crystal & space group & system & theory & remark & result & experiment \\
\hline
sphalerite-type AlN with Sc occupying 29.2% of the cation sublattice & - & fully relaxed, single Al$_{34}$Sc$_{14}$N$_{48}$ SQS & r2SCAN+rVV10 & - & lattice constant a 4.510 Å & - \\
wz-GaN with a cation-site In concentration of 4.17% & - & fully relaxed, single Ga$_{46}$In$_{2}$N$_{48}$ SQS & r2SCAN+rVV10 & not checked against measurements & lattice constant a 3.192 Å; lattice constant c 5.196 Å & - \\
Sc$_{2}$RuIn & P4/mmm & - & RPBE & - & lattice constant a 3.3252 Å; lattice constant c 7.3283 Å & a = 3.303, c = 7.052 Å (293 K, diffraction) \\
TaMoN & P4/nmm & - & DFT-PBEsol & the lattice has imaginary phonons at 295 K in one or more functionals & lattice constant a 3.0664 Å; lattice constant c 7.7472 Å & a = 3.081, c = 7.8 Å (diffraction) \\
TiCu$_{4}$ & Pnma & c > a > b & DFT-r2SCAN & - & lattice constant a 4.479 Å; lattice constant b 4.296 Å; lattice constant c 12.816 Å & a = 4.53, b = 4.34, c = 12.92 Å (on the paper's own axes) \\
perovskite BaTiO$_{3}$ with 2 Ga substituting for Ti and 1 O vacancy per 8 formula units & - & lowest-energy configuration found, zero stress, space group P4mm, pseudocubic axes with a ≤ b ≤ c & DFT (LDA) & not checked against measurements & lattice constant a 3.911 Å; lattice constant b 3.911 Å; lattice constant c 4.011 Å; volume per formula unit 61.36 Å³; mean bond angle at the anions that join octahedra 174.1 degrees & - \\
Pca2₁ HfO$_{2}$ with 6.25% La on cation sites, compensated by vacancies on 1.56% of O sites & - & (001) layer biaxially strained by -1%, one Hf$_{30}$La$_{2}$O$_{63}$ quasirandom cell, no configurational averaging & DFT (LDA) & not checked against measurements & lattice constant a 5.159 Å; lattice constant b 4.953 Å; lattice constant c 5.079 Å & - \\
BaPb3 & R-3m & - & DFT-r2SCAN & - & lattice constant a (hexagonal axes) 7.421 Å; lattice constant c (hexagonal axes) 25.867 Å & - \\
polar orthorhombic (Pca21) HfO$_{2}$ with Y on 6.25% of the cation sites and Nb on 6.25% of the cation sites & - & (001) layer biaxially strained by -2%, one Hf$_{28}$Y$_{2}$Nb$_{2}$O$_{64}$ quasirandom cell, no configurational averaging & DFT (LDA) & not checked against measurements & lattice constant a 5.085 Å; lattice constant b 4.889 Å; lattice constant c 5.083 Å & - \\
rock salt Ga0.75Sc0.25N with Gd on 12.5% of the cation sites & - & stress-free, one quasi-random Ga30Sc12Gd6N48 cell & r2SCAN+rVV10 & not checked against measurements & lattice constant a 4.445 Å & - \\
NaCl-type Al$_{0.83}$Sc$_{0.17}$N with In substituting 16.7% of the cations & - & fully relaxed, single Al$_{32}$Sc$_{8}$In$_{8}$N$_{48}$ SQS & DFT-r2SCAN & not checked against measurements & lattice constant a 4.251 Å & - \\
Lu$_{2}$Pt & Pnma & c > a > b & DFT-r2SCAN & - & lattice constant a 6.956 Å; lattice constant b 4.657 Å; lattice constant c 8.558 Å & - \\
layered hexagonal phase of Ga$_{0.75}$Sc$_{0.25}$N with a lanthanum cation fraction of 8.33%, constrained to stay flat & - & fully relaxed, single Ga$_{32}$Sc$_{12}$La$_{4}$N$_{48}$ SQS & DFT-PBEsol & not checked against measurements & lattice constant a 3.495 Å; lattice constant c 4.663 Å & - \\
polar orthorhombic (Pca21) Hf0.75Zr0.25O2 with Ba on 3.12% of the cation sites and compensating vacancies on 1.56% of the O sites & - & stress-free, one quasi-random Hf23Zr8BaO63 cell & DFT-HSE06 & not checked against measurements & lattice constant a 5.273 Å; lattice constant b 5.044 Å; lattice constant c 5.095 Å & - \\
rutile cell of 8 TiO$_{2}$ formula units with substitution of 1 Y for Ti and 1 Cl for O & - & most stable configuration found, cell and ions fully relaxed, Cm symmetry, ideal rutile axes (a ≤ b) & DFT-PBEsol & not checked against measurements & lattice constant a 4.805 Å; lattice constant b 4.810 Å; lattice constant c 3.028 Å; volume per formula unit 34.80 Å³; largest deviation of a cell angle from 90° 5.9 degrees & - \\
wz-GaN:Li,Zr with 2.08% Li and 4.17% Zr as percentages of all cation sites & - & fully relaxed, single Ga$_{45}$Zr$_{2}$LiN$_{48}$ SQS & DFT-r2SCAN & not checked against measurements & lattice constant a 3.204 Å; lattice constant c 5.195 Å & - \\